DFT results

crystal & symmetry & case & method & remark & result & experimental value \\
\hline
CdGeAsSb & Cc & biaxially strained by -1% in the (100) plane & r²SCAN & - & V/N 27.9 Å3/atom & - \\
ordered Mg$_{0.6}$Zn$_{0.1}$Cd$_{0.3}$ & Cm & - & HSEsol & - & V/N 21.5 Å3/atom & - \\
SrTiIrGa & F-43m & - & SCAN & - & formation energy per atom -0.21 eV per atom & - \\
InMgTlI$_2$Br$_4$ & C2 & - & DFT-LDA & doubtful: it relaxed to a cell whose proportions differ from the given one's by over 8% & formation energy per atom -1.43 eV per atom & - \\
PdPtH6 & R-3 & - & WC & without LO-TO splitting & highest optical phonon frequency at Γ 1979 1/cm & - \\
Y$_4$GaInSb$_6$ & Cm & - & MS0 & doubtful: it includes the strain energy of another functional's geometry & formation energy per atom -0.56 eV per atom & - \\
Mn$_2$LaSb$_2$ & P$\bar{3}$m1 & - & GGA-PBEsol & doubtful & V/N 24.7 Å3/atom & - \\
WSTe & R3m & under 0.5 GPa & DFT-LDA & - & calculated E$_{gap}$ 0.47 eV & - \\
GaAl2As2Sb & I-4m2 & - & GGA-PBEsol & - & cell parameter a 4.132 Å; lattice parameter c 17.51 Å; calculated density 4.392 g/cm3; ⟨d$_{NN}$⟩ 2.507 Å & - \\
La$_2$O$_2$Te & I4/mmm & - & PET-OMAD-S (machine-learned potential) & - & V/N 21.2 Å3/atom & volume = 22.13 Å³/atom (diffraction) \\
Al$_4$NPAs$_2$ & Amm2 & - & HSE & - & calculated E$_{gap}$ 0.00 eV & - \\
MoNb & Imma & - & optB88-vdW & - & density of electronic states g(E) within roughly 0.4 eV on either side of the Fermi level 0.707 states/eV per atom & - \\
PtLaAs & Cmcm & - & vdW-DF-cx & - & density of electronic states g(E) within roughly 0.4 eV on either side of the Fermi level 0.386 states/eV per atom & - \\
Fe3Ni3Zn2C2 & Fmmm & - & DFT-LDA & doubtful: it includes the strain energy of another functional's geometry & mixing energy relative to Fe$_3$ZnC and Ni$_3$ZnC in the Pm$\bar{3}$m structure 5.653 meV per atom & - \\
Al$_4$InPAs$_4$ & R3m & - & SevenNet-l3i5 (machine-learned potential) & - & lowest optical phonon frequency at Γ (imaginary shown as negative) 40.61 1/cm & - \\
Al$_2$CuSe$_4$ & P$\bar{4}$2m & - & PET-OMAD-S (machine-learned potential) & - & incompressibility 45 GPa & - \\